Simulation summary

Crystal  Symmetry  Case  Method  Result  experiment
LiPt2CuO6  R32  -  MACE-MPA-0 (machine-learned potential)  lowest ω_opt(Γ) (< 0 if imaginary) -212.6 1/cm  -
beta-tin Si  -  -  GFN1-xTB (tight binding)  volume per atom 16.8 Å3/atom  Si (Fd-3m): volume = 20.02 Å³/atom (300 K, diffraction)
ZrO2  P4_2/nmc  -  r2SCAN  conduction-band effective mass 0.84 m0  -
Hf3CN2  P-3m1  -  WC  electronic DOS in a window of about ±0.2 eV centered on the Fermi energy 0.274 states/eV per atom  -
ordered Sn0.5Ge0.25Si0.25  Pmm2  (001) plane strained biaxially by +1.5%  GFN1-xTB (tight binding)  energy relative to the unstrained structure 2.818 meV/atom; mean in-plane stress (negative in compression) 1.079 GPa  -
Ba2ZrHfO6  Fm-3m  on the lattice of Ba2ZrTiO6  PBEsol  Voigt-Reuss-Hill Poisson ratio ν_VRH 0.269; polycrystalline longitudinal elastic wave velocity vl 7.012 km/s; S-wave velocity of the polycrystalline material 3.941 km/s; θD from elastic constants 546.8 K  -
Ba2OsH6  Fm-3m  -  r2SCAN  theoretical smallest direct gap 2.558 eV  -
ZnSiO3  Ibam  -  PBEsol  theoretical smallest direct gap 3.555 eV  -